GaNbF8 (Cmmm)
functional: PET-MAD-S 1.6+D3(BJ) (machine-learned potential)
V/N: 12.3 A^3/atom

FeRuPt4Ni4 (P4mm), +1.5% biaxial strain in the (110) plane
functional: HSE06
remark: doubtful
V/N: 13.4 A^3/atom

C4H7I2NTe2 (Cc)
functional: SevenNet-l3i5 (machine-learned potential)
V/N: 19.8 A^3/atom

KPbTa2O6 (potassium lead tantalum oxide) (Fm-3m), uniaxial strain ε = +2% along [110]
functional: r2SCAN
V/N: 13.1 A^3/atom

La2IrO5 (I4/m), -1.6% biaxial strain in the (100) plane
functional: r2SCAN
V/N: 14.5 A^3/atom

BaInSiF (P4/nmm)
functional: r2SCAN
V/N: 23.9 A^3/atom

Hf4CrC2N3 (I4mm)
functional: PBEsol
remark: not the ground state
V/N: 11.2 A^3/atom

SnGe4Si7 (P3m1), biaxial ε∥ = +1.5%, (0001) plane
functional: GFN1-xTB (tight binding)
V/N: 23.9 A^3/atom

intermetallic Fe2CoNi5 (Pmmm), uniaxial strain ε = -2.4% along [001]
functional: PET-OMat-S (machine-learned potential)
V/N: 10.9 A^3/atom

ZrTaC2 (zirconium tantalum carbide) (P-3m1)
functional: r2SCAN+SOC
V/N: 12.0 A^3/atom

Ca2CdO3 (calcium cadmium oxide) (P-3m1)
functional: PBEsol
V/N: 13.4 A^3/atom

Pt2ZnGe2 (platinum zinc germanide) (P-3m1), P = 8 GPa
functional: HSE03
V/N: 16.0 A^3/atom

Sc8Te3Se (Amm2)
functional: PBEsol
V/N: 21.1 A^3/atom

ZnIn4P4Se (R3m)
functional: PBEsol
V/N: 24.9 A^3/atom

Ag2ZnSnS3Te (Cm)
functional: HSE06
V/N: 25.2 A^3/atom

intermetallic Rh8CuNi (P4/mmm), P = 8 GPa
functional: PBEsol
V/N: 12.7 A^3/atom

La3CuSnSe7 (lanthanum copper tin selenide) (P63), biaxial ε∥ = +1%, (0001) plane
functional: PET-OMAD-S (machine-learned potential)
V/N: 26.2 A^3/atom

LaFeS3 (lanthanum iron sulfide) (Pnma)
functional: PBEsol
V/N: 18.6 A^3/atom

MgSiCo2 (Fm-3m)
functional: WC
V/N: 11.3 A^3/atom

SiH3BrClF (Pnma)
functional: HSE06+D3(BJ)
V/N: 18.9 A^3/atom

Ca2Sn4BiSb3 (calcium tin bismuth antimonide) (Pm), P = 4 GPa
functional: PBEsol
V/N: 25.3 A^3/atom

TiTaGe (titanium tantalum germanide) (P4/nmm)
functional: r2SCAN
V/N: 17.1 A^3/atom

intermetallic ScZr4In (Cmmm)
functional: PET-MAD-S 1.6 (machine-learned potential)
V/N: 23.0 A^3/atom

Li3CuCl4 (lithium copper chloride) (R3m)
functional: WC
V/N: 20.0 A^3/atom

Sn3Ge3Se5Te (P4mm), biaxial ε∥ = -1.6%, (001) plane
functional: SOGGA11
V/N: 23.3 A^3/atom

TaWSSe3 (P-3m1), at 2 GPa
functional: SCAN+rVV10
V/N: 19.9 A^3/atom

Cu7Ag (P-6m2), +0.75% biaxial strain in the (10-10) plane
functional: EAM (force field)
V/N: 12.7 A^3/atom

intermetallic V2Pd3Zn (P4/mmm)
functional: SOGGA11
V/N: 14.6 A^3/atom

MnPb4 (Fmmm)
functional: r2SCAN
remark: not the ground state
V/N: 29.7 A^3/atom

Ca2CuO2Cl2 (I4/mmm)
functional: r2SCAN
V/N: 16.1 A^3/atom
expt.: volume 15.99 Å³/atom (diffraction)

Ba2PtNiS6 (Fm-3m), at 3 GPa
functional: PBEsol
V/N: 19.8 A^3/atom

RbKO6 (rubidium potassium oxide) (C2/m)
functional: MACE-MPA-0 (machine-learned potential)
remark: doubtful: it relaxed to a cell whose proportions differ from the given one's by over 8%
V/N: 18.9 A^3/atom